Calculated properties

crystal & space group & functional & result & measured \\
\hline
cesium tetrachloroplatinate(II) & #123 & r²SCAN and r²SCAN+rVV10 & electronic contribution to the dielectric constant 2.63; ionic dielectric constant ε_ion 1.84; index of refraction 1.62; Δn 0.092; sub-bandgap reflectance 0.056; optical polarizability 20.9 Å³ per formula unit & - \\
YCuSnS3 & P21/m & r2SCAN meta-GGA & electronic contribution to the dielectric constant 8.10; ionic dielectric constant ε_ion 12.6; index of refraction 2.85; Δn 0.094; sub-bandgap reflectance 0.230; optical polarizability 22.2 Å³ per formula unit & - \\
AlTa3(PO4)6 & R3 & r2SCAN meta-GGA & electronic contribution to the dielectric constant 2.99; ionic dielectric constant ε_ion 6.06; index of refraction 1.73; Δn 0.030; sub-bandgap reflectance 0.071; optical polarizability 44.7 Å³ per formula unit & - \\
SrMgSF₂ & #99 & r2SCAN meta-GGA & electronic contribution to the dielectric constant 3.06; ionic dielectric constant ε_ion 4.49; index of refraction 1.75; Δn 0.107; sub-bandgap reflectance 0.074; optical polarizability 8.48 Å³ per formula unit & - \\
BaAl₂Se₂S₂ & #66 & HSE06 hybrid DFT & electronic contribution to the dielectric constant 4.39; index of refraction 2.10; Δn 0.140; sub-bandgap reflectance 0.125; optical polarizability 24.0 Å³ per formula unit & - \\
Mn₃B₇O₁₃Br & #219 & HSE06 hybrid DFT & electronic contribution to the dielectric constant 3.20; index of refraction 1.79; Δn 0.000; sub-bandgap reflectance 0.080; optical polarizability 23.3 Å³ per formula unit & - \\
NaMg₂V₃O₁₀ & #2 & r2SCAN meta-GGA & electronic contribution to the dielectric constant 3.47; ionic dielectric constant ε_ion 4.98; index of refraction 1.86; Δn 0.130; sub-bandgap reflectance 0.091; optical polarizability 21.6 Å³ per formula unit & - \\
CuPt-ordered GaAlAs₂ & - & HSE06 hybrid DFT & electronic contribution to the dielectric constant 9.43; index of refraction 3.07; Δn 0.012; sub-bandgap reflectance 0.259; optical polarizability 16.1 Å³ per formula unit & - \\
MgP2O6 & C2/c & HSE06 hybrid DFT & electronic contribution to the dielectric constant 2.50; index of refraction 1.58; Δn 0.043; sub-bandgap reflectance 0.051; optical polarizability 8.08 Å³ per formula unit & MgP2O6 (amorphous): refractive index = 1.4974 (at 546.1 nm) \\
fresnoite-type Rb₂V₃O₈ & - & r²SCAN+U and HSE06 & electronic contribution to the dielectric constant 3.10; ionic dielectric constant ε_ion 4.34; index of refraction 1.76; Δn 0.198; sub-bandgap reflectance 0.076; optical polarizability 21.9 Å³ per formula unit & - \\
tetragonal Cs₂AgF₄ & - & HSE06 hybrid DFT & electronic contribution to the dielectric constant 2.75; index of refraction 1.66; Δn 0.009; sub-bandgap reflectance 0.061; optical polarizability 12.9 Å³ per formula unit & - \\
Pt2ZrO6 & P-31m & HSE06 hybrid DFT & electronic contribution to the dielectric constant 6.20; index of refraction 2.49; Δn 0.288; sub-bandgap reflectance 0.182; optical polarizability 15.7 Å³ per formula unit & - \\
Cs2GeCl6 & Fm-3m & HSE06 hybrid DFT & electronic contribution to the dielectric constant 2.84; index of refraction 1.69; Δn 0.000; sub-bandgap reflectance 0.065; optical polarizability 23.7 Å³ per formula unit & refractive index = 1.68 (I1_1, at 589 nm) \\
AgAlSe2 & P42/m & HSE06 hybrid DFT & electronic contribution to the dielectric constant 4.53; index of refraction 2.13; Δn 0.159; sub-bandgap reflectance 0.130; optical polarizability 14.6 Å³ per formula unit & AgAlSe2 (chalcopyrite, I-42d): refractive index = 2.47 \\
Ruddlesden-Popper K₃Mn₂F₇ & - & r²SCAN+U and HSE06 & electronic contribution to the dielectric constant 2.07; ionic dielectric constant ε_ion 8.29; index of refraction 1.44; Δn 0.006; sub-bandgap reflectance 0.032; optical polarizability 11.9 Å³ per formula unit & - \\
Cs₃ZnBr₅ & #140 & r²SCAN and r²SCAN+rVV10 & electronic contribution to the dielectric constant 2.87; ionic dielectric constant ε_ion 2.87; index of refraction 1.69; Δn 0.006; sub-bandgap reflectance 0.067; optical polarizability 31.1 Å³ per formula unit & refractive index = 1.682 (at 589 nm, least principal value) \\